Computed values

With PBEsol, we obtain for TaNbW2Si8 (Cmm2) a compression modulus of 210 GPa.
With SevenNet-0 (machine-learned potential), we obtain for a neutral missing O atom (v_O) (site 1 of 4) in tetragonal K3Ta2NbO9 (No. 123) (vs. pure elements, 30 atoms/cell) a defect formation enthalpy ΔH_f of 5.5 eV.
With PBEsol, we obtain for the (100) surface plane of orthorhombic PdNiGe2 (No. 31) (d_slab = 7.0 Å) a DOS within ~0.2 eV of E_F of 0.448 states/eV per atom.
With PBE, we obtain for the (010) surface plane of orthorhombic strontium difluoride (d_slab = 3.8 Å) (remark: doubtful: it includes the strain energy of another functional's geometry) a surface energy of 0.4 J/m^2. In experiments on SrF2 (fluorite, Fm-3m), the surface energy is 0.356 J/m² (controlled cleavage).
Calculations on tetragonal Pb3ZrTi2O9 (No. 99) with revTPSS yield a computed largest eigenvalue gap in the neighborhood of the Fermi level of 1.923 eV and a computed gap between the highest occupied and lowest unoccupied levels of 1.923 eV.
With PBE0@PBE, we obtain for trigonal PbSiC2 (No. 156) a computed largest eigenvalue gap in the neighborhood of the Fermi level of 1.697 eV and a computed gap between the highest occupied and lowest unoccupied levels of 1.697 eV.
With PBE, we obtain for the (100) surface of CoNiSi2 (Pmn21) (7.9 Å film) a surface energy of 2.0 J/m^2.
Calculations on a substitutional B impurity at the C site (B_C) in trigonal Zr4Al2CS (No. 164) (substitution level 1/4) with PBE (remark: doubtful: it includes the strain energy of another functional's geometry) yield a substitutional energy of 1.2 eV.
Calculations on a neutral missing Rb atom (v_Rb) in tetragonal Rb2KTaO8 (No. 121) (supercell size: 24 atoms) with PBEsol yield a net spin magnetic moment per cell of 1 μB and a largest single-site spin moment (m_max) of 0.083 μB.
Calculations on MoSi2-type Hf2Cu with PBEsol yield a cell volume per atom of 18 Å3/atom. In the lab, it shows a volume of 18.64 Å³/atom (diffraction).
Calculations on a substitutional Al impurity at the Sn site (Al_Sn) (site 2 of 2) in trigonal Sn2SiGe3 (No. 156) (substitution level 1/8) with PBE yield a substitutional energy of 0.0 eV.
With PET-OMAD-S (machine-learned potential), we obtain for the (11-20) surface of SnSiC2 (P3m1) (8.4 Å film) a surface energy of 1.7 J/m^2.